First-principles data

* wurtzite InP [P63mc, No. 186]: PBEsol volume 25.7 Å³ per atom [expt.: InP (F-43m): volume 25.03 Å³/atom (diffraction)]
* O5 Sn1 W1 [I4mm, No. 107]: MACE-MPA-0 (machine-learned potential) volume 19.4 Å³ per atom
* Ba6 O2 Pb1 Sn1 [Fm-3m, No. 225]: PBE (remark: doubtful) volume 34.0 Å³ per atom
* Ge1 O4 Si1 [Cc, No. 9]: PBE volume 19.0 Å³ per atom